DFT results

N12-SX run on HfSnPt2Se8 in P2/m, +2.4% uniaxial strain along [100] finished: theoretical band gap = 0.9 eV
HSE06 run on CaCdOS in P63mc, on the lattice of CaCdOSe finished: theoretical band gap = 2.6 eV
HSEsol run on B1 PbS, -1.5% uniaxial strain along [110] finished: theoretical band gap = 0.6 eV [measured: unstrained PbS (Fm-3m): band gap = 0.4 eV (298 K)]
mBEEF run on ordered Ge0.125Si0.875 in R3m finished: theoretical band gap = 1.0 eV
PBEsol run on BaSnO3 in Cmcm finished: theoretical band gap = 2.2 eV [measured: BaSnO3 (perovskite, Pm-3m): band gap = 3.2 eV]
HSE06 run on Rh3In in I4/mmm finished: theoretical band gap = 0.0 eV
PBEsol+DMFT run on LaTi2Mn3 in P4/mmm finished: theoretical band gap = 0.0 eV
HSE06 run on Pb2TeBrCl in C2/m finished: theoretical band gap = 2.3 eV
r²SCAN+D3(BJ) run on IO2F in Cc (remark: doubtful: it relaxed to a cell whose proportions differ from the given one's by over 8%) finished: theoretical band gap = 3.5 eV
r²SCAN+SOC run on CsCl-type RhGa finished: theoretical band gap = 0.0 eV
PBEsol run on ordered PbGe0.25Sn0.75 in Amm2, -0.8% biaxial strain in the (010) plane finished: theoretical band gap = 0.0 eV
r²SCAN+rVV10 run on GaAlBiSb in Cc finished: theoretical band gap = 0.3 eV
HSE06 run on WP2 in Cmc21, +6.75% shear strain between [010] and [100] finished: theoretical band gap = 0.0 eV [measured: unstrained WP2 (Cmc21): band gap = 0 eV (a metal, no gap)]
r²SCAN0 run on KCa2Cd2As3 in R-3m finished: theoretical band gap = 1.4 eV
rSCAN run on Cs4ZnP2 in R-3m finished: theoretical band gap = 1.1 eV
r2SCAN run on In7As2Bi5 in R3m, on the lattice of In7As2Sb5 finished: theoretical band gap = 0.0 eV
HISS run on chalcopyrite CdSnP2 in I-42d, +3% shear strain between [110] and [001] finished: theoretical band gap = 1.6 eV [measured: unstrained CdSnP2 (I-42d): band gap = 1.17 eV]
HSE06 run on FrBe2BO3F2 in R32, +1% biaxial strain in the (0001) plane finished: theoretical band gap = 7.4 eV
WC run on NbAl in P213 finished: theoretical band gap = 0.0 eV
HSE06 run on IrGe in P63/mmc finished: theoretical band gap = 0.0 eV [measured: IrGe (phase not stated): band gap = 0 eV (a metal, no gap)]
PBEsol run on TlYS2 in R3m, on the lattice of CsYS2 finished: theoretical band gap = 1.5 eV
sX-LDA run on TiSiC2 in R3m, +1% uniaxial strain along [0001], other dimensions held finished: theoretical band gap = 1.7 eV
WC run on HfSi2Ge3N8 in C2/m finished: theoretical band gap = 1.0 eV
PBEsol run on Mg4CdZnO6 in P-3m1, -2.4% uniaxial strain along [0001] finished: theoretical band gap = 2.4 eV
LDA (VWN) run on SrMgGaGe2 in I-4m2 finished: theoretical band gap = 0.0 eV
DD-r²SCANH run on ordered Rb0.5K0.5LiS in P4mm finished: theoretical band gap = 5.0 eV
r2SCAN run on LaLiZn2Al in Imm2, on the lattice of LaPdZn2Al finished: theoretical band gap = 0.0 eV
PBEsol run on CaAu2 in Imma finished: theoretical band gap = 0.0 eV
PBEsol run on Ba2PtZnSb2 in Amm2 finished: theoretical band gap = 0.0 eV
HSE06 run on LaY2HfO in P4/mmm finished: theoretical band gap = 0.0 eV
r²SCAN+rVV10 run on Ga2AlP2As in Imm2 finished: theoretical band gap = 1.8 eV
HSE06 run on ordered Sn0.125Si0.875 in I-42m, -3% biaxial strain in the (001) plane finished: theoretical band gap = 0.7 eV